According to r2SCAN, CsMg3CdBi3 in Pmm2 has an electron effective mass of 0.11 m_e.

At the r2SCAN level, tetragonal Au$_2$InAsSe$_4$ in No. 82 (at the lattice parameters of Au$_2$GaAsSe$_4$) shows a calculated band gap of 0.47 eV.

At the rVV10 level, tetragonal CS$_2$ in No. 136 (remark: without LO-TO splitting) shows a highest zone-center phonon of 1478 cm-1. As measured, CS2 (Cmce) has a highest zone-centre phonon of 1530 cm⁻¹ (ATR infrared).

At the r2SCAN level, a 2D slab of Ge$_3$S$_4$Se$_2$ shows a calculated band gap of 0.28 eV.

According to r2SCAN, cubic Rb$_3$NiH$_6$ in No. 225 has a bulk modulus of 21 GPa.

At the rev-vdW-DF2 level, rhombohedral WSnS$_2$Se$_2$ in No. 160 (under 1.5 GPa pressure) shows a volume of 20.8 Å³/atom.

At the B3LYP level, tetragonal Al$_4$CN$_2$Se in No. 121 shows a calculated smallest direct gap of 2.035 eV.

At the PET-OMat-S (machine-learned potential) level, rhombohedral AlB$_3$P$_4$ in No. 160 shows a volume of 13.7 Å³/atom.

At the PBEsol level, trigonal LuAgMo$_2$O$_8$ in No. 164 (remark: doubtful) shows a hole mass (harmonic mean over directions) of 8.081 m_e.

At the HISS level, orthorhombic Ti$_3$Se in No. 63 shows a density of states within about 0.2 eV of the Fermi level of 0.328 states/eV per atom.

According to PET-MAD-S 1.6 (machine-learned potential), tetragonal Ca$_3$Ag$_2$Ga in No. 123 has a bulk modulus of 42 GPa.

At the PET-MAD-S 1.6 (machine-learned potential) level, orthorhombic Pb$_2$CdS$_2$Se in No. 44 shows a volume of 25.5 Å³/atom.

According to DD-RSH-CAM, monoclinic Mg$_2$TaN$_3$ in No. 15 (+1.5% strain applied along the [010] axis) has a calculated smallest direct gap of 3.892 eV.

At the MACE-MPA-0 (machine-learned potential) level, rhombohedral Ti$_2$Nb$_2$CrN$_5$ in No. 166 (R$\bar{3}$m ordering, 43% unlike pairs) shows an elastic constant C44 of 171.6 GPa, a highest zone-centre vibration of the computed cell of 560.5 cm⁻¹, an energy relative to the R-3m order with 29% unlike pairs of 2.566 meV/atom, a Poisson's ratio (Hill average) of 0.305, a longitudinal speed of sound in a polycrystal of 8.008 km/s and a transverse speed of sound in a polycrystal of 4.239 km/s.

At the SCAN+rVV10 level, Pb7SSe5Te in R3m shows a calculated smallest direct gap of 0.618 eV.

According to r2SCAN, Mn2Co2Al7 in C2/m (-2% biaxial strain in the (001) plane) has a density of states within about 0.4 eV of the Fermi level of 0.377 states/eV per atom, a spin polarisation near the Fermi level of -16.84 %, a largest spin moment on one atom of 2.546 μB, an energy relative to the unstrained cell of 9.923 meV/atom and a mean in-plane stress, positive in tension of -5.924 GPa.

According to r2SCAN, orthorhombic AlBiS in No. 36 has a calculated band gap of 0.00 eV.

According to r2SCAN, tetragonal Ir$_5$Pd in No. 123 (at the lattice parameters of Pt$_5$Pd) has a density of states within about 0.2 eV of the Fermi level of 1.127 states/eV per atom, a shear modulus (Hill average) of 142.5 GPa, a Young's modulus (Hill average) of 355.3 GPa, an elastic constant C11 of 453.6 GPa, an elastic constant C12 of 122.0 GPa and an elastic constant C13 of 148.0 GPa.

At the PBEsol level, Al2B2P3As in P3m1 (remark: without LO-TO splitting) shows a highest zone-center phonon of 711 cm-1.

At the BEEF-vdW level, tetragonal Mn$_2$NiGe in No. 123 (remark: doubtful: it includes the strain energy of another functional's geometry) shows a formation energy of -0.12 eV/atom.

According to PET-MAD-S 1.6 (machine-learned potential), Ba4AsTe3 in Pm-3m (remark: without LO-TO splitting) has a highest zone-center phonon of 114 cm-1.

At the MACE-MPA-0 (machine-learned potential) level, W4Cr9 in R-3m (-2.4% biaxial strain in the (0001) plane) shows a volume of 12.8 Å³/atom.

At the PBEsol level, orthorhombic NbVNi$_8$ in No. 47 shows a formation energy of -0.11 eV/atom.

According to rev-vdW-DF2, rhombohedral NbS$_2$ in No. 166 has a volume of 19.8 Å³/atom.